Formula; Symmetry; System; Functional; Calculated smallest direct gap [eV]; measured
rhombohedral NaBiS2; R-3m, no. 166; biaxially strained by +1.6% in the (0001) plane; HSE06@PBE; 2.172; NaBiS2 (alloy, Fm-3m): band gap 1.4 eV (nanostructure, optical absorption)